- berlinite (aluminum orthophosphate) (No. 152): SevenNet-0 (machine-learned potential) volume per atom 14 Å^3/atom; vs experiment: volume = 12.89 Å³/atom (diffraction)
- FeMnGe (P63/mmc): GGA-PBEsol volume per atom 12 Å^3/atom
- Sc2Ti2O7 (C2/m): GGA-PBEsol volume per atom 13 Å^3/atom
- rhombohedral Ni3SnPbS2 (No. 166), +1% biaxial strain in the (0001) plane: PET-MAD-S 1.6 (machine-learned potential) volume per atom 17 Å^3/atom
- 4H-cadmium(II) iodide (No. 186): PBEsol+D3 volume per atom 34 Å^3/atom; vs experiment: CdI2 (P3m1): volume = 35.45 Å³/atom (diffraction)
- monoclinic MgVCrO4 (No. 15): PBE+U volume per atom 11 Å^3/atom
- tetragonal MgSr2TeO6 (No. 123), P4/mmm order with 33% unlike pairs: r²SCAN volume per atom 13 Å^3/atom
- orthorhombic Mg3Cd3Zn2O8 (No. 25), -3% biaxial strain in the (001) plane: r²SCAN volume per atom 11 Å^3/atom